Simulation summary

| Crystal | Space group | Case | Functional | Remark | ΔHf [eV per atom] | measured |
|---|---|---|---|---|---|---|
| SrZrN2 | R-3m | - | r²SCAN | - | -1.6 | - |
| YHf₂C₃ | P3̄m1 | - | RPA@r²SCAN | - | -0.7 | - |
| LaAgCdP₂ | P3m1 | - | BEEF-vdW | - | -0.7 | - |
| Pt₂Cu₃Ag₃ | R3̄m | 1/1 superlattice | r²SCAN | - | 0.0 | - |
| MnCu₄ZnInGa | P4mm | 2/2 superlattice | MACE-MPA-0 (machine-learned potential) | doubtful: it relaxed to a cell whose proportions differ from the given one's by over 8% | 0.0 | - |
| K₂ZrTiO₆ | P2/m | 2/2 superlattice | r²SCAN | - | -2.6 | - |
| TiPtGeSi | Pm | - | r²SCAN | doubtful: it includes the strain energy of another functional's geometry | -0.5 | - |
| Zr₂TeSe | Pmc2₁ | - | r²SCAN | - | -1.2 | - |
| NiZnGa | P4₂/mmc | - | r²SCAN+rVV10 | doubtful: it includes the strain energy of another functional's geometry | -0.3 | - |
| SrO2 | C2/c | - | BEEF-vdW | - | -2.0 | SrO2 (I4/mmm): formation enthalpy -153.6 kcal/mol (298 K) |
| SrCaPt₄Sb₄ | P4mm | 1/1 superlattice | MS-PBEl | doubtful: it includes the strain energy of another functional's geometry | -0.8 | - |
| MoMnFeGa | F-43m | - | r²SCAN | - | 0.1 | - |
| Hf₄ZnSn | P4/mmm | 1/1 superlattice | r²SCAN | - | -0.2 | - |
| ZnSnTe₂ | P3̄m1 | 3/3 superlattice | PET-OMat-S (machine-learned potential) | - | -0.2 | - |
| L12 TiPd3 | Pm-3m | - | PBEsol | - | -0.7 | TiPd3 (P63/mmc): formation enthalpy -260 kJ/mol (powder, direct synthesis calorimetry) |
| Pd2NiPtSi2 | Pmm2 | 3 + 3 superlattice | HSE06 | - | -0.8 | - |
| ScCoBC | Pmm2 | 3/3 superlattice | WC | doubtful: it includes the strain energy of another functional's geometry | -0.3 | - |
| MnAsTe₂ | R3̄m | 4/4 superlattice | r²SCAN | doubtful: it includes the strain energy of another functional's geometry | -0.1 | - |
| NiRuAl3 | Cmmm | 1 + 1 superlattice | LDA | doubtful: it includes the strain energy of another functional's geometry | -0.6 | - |
| BaSrNi₂Zn₂Ge₄ | C222 | - | PET-OMat-S (machine-learned potential) | - | -0.4 | - |
| TaRu | P4/nmm | - | HSE06 | doubtful: it includes the strain energy of another functional's geometry | -0.3 | - |
| L10 NiPt | P4/mmm | - | r²SCAN | doubtful: it includes the strain energy of another functional's geometry | -0.1 | Pt0.5Ni0.5 (alloy, Fm-3m): formation enthalpy -9.264 kJ/mol (298 K, solid solution, from solid Pt and Ni) |
| Y2Co3RuSi4 | P-4m2 | - | PBEsol | - | -0.9 | - |
| Co₄CuAg | P4/mmm | 1/1 superlattice | OFR2 | doubtful: it includes the strain energy of another functional's geometry | 0.2 | - |